Simulation summary

We ran LDA on cobalt nickel silicide (Co<sub>3</sub>NiSi<sub>8</sub>) (space group #65) (uniaxial strain ε = +2% along [010]) and found that its electronic density of states near the Fermi level (within about 0.4 eV) is 0.266 states/eV per atom. We ran HSE06@PBE on strontium zirconium tin oxide (Sr<sub>2</sub>ZrSnO<sub>6</sub>) (space group #83) ((110) in-plane biaxial strain of +1%) and found that its calculated minimum direct band gap is 5.585 eV. We ran PBE on iridium cobalt nickel silicide (IrCoNi<sub>6</sub>Si<sub>8</sub>) (space group #6) (remark: doubtful: it includes the strain energy of another functional's geometry) and found that its ΔE<sub>f</sub> is -0.52 eV per atom. We ran HSEsol on strontium copper tungsten oxide (Sr<sub>2</sub>CuWO<sub>6</sub>) (space group #225) and found that its net magnetic moment μ is 0.10 Bohr magnetons per atom. When the Fe-Co-Pd-Ni compound Fe<sub>5</sub>Co<sub>2</sub>PdNi<sub>2</sub> (space group #123) (+1.5% strain along [001], no Poisson relaxation) is calculated with PBE, the nearest-neighbor distance averaged over all atoms is 2.490 Å, the shortest Ni–neighbor distance in the first coordination shell is 2.470 Å and the longest center-to-vertex distance in the Ni coordination polyhedron is 2.665 Å. As measured, Fe0.3333Co0.3333Ni0.3333 (alloy, Fm-3m) has a saturation moment per atom of 1.7 μB (5 K, SQUID magnetometry). We ran PBEsol on the Fe-Co-Ni compound FeCoNi (space group #156) and found that its net magnetic moment μ is 1.67 Bohr magnetons per atom. When GaBNSb (space group #156) (+5.4% shear deformation between [11-20] and [1-100]) is calculated with PBE, the electronic density of states near the Fermi level (within about 0.2 eV) is 0.137 states/eV per atom. In experiments on MnF2 (P42/mnm), the volume is 13.10 Å³/atom (diffraction). We ran MACE-MPA-0 (machine-learned potential) on rutile MnF2 (space group P42/mnm) (remark: not the ground state) and found that its volume is 13.9 Å3/atom. When K2TeOF4 (Cmcm) at ambient pressure is measured, the volume is 17.95 Å³/atom (diffraction). We ran PET-OMat-S (machine-learned potential) on K<sub>2</sub>TeOF<sub>4</sub> (space group #63) (pressurized to 3 GPa) and found that its volume is 16.9 Å3/atom. When half-Heusler HfNiSi is calculated with HSE06, the calculated band gap is 0.92 eV. When tungsten arsenide (WAs<sub>2</sub>) (space group #139) is calculated with PBE+D3(BJ), the volume is 17.3 Å3/atom. When natisite-type Li<sub>2</sub>TiGeO<sub>5</sub> (pressurized to 15 GPa) is calculated with mBJ (remark: doubtful), the directionally averaged hole effective mass (harmonic mean) is 3.266 m_0.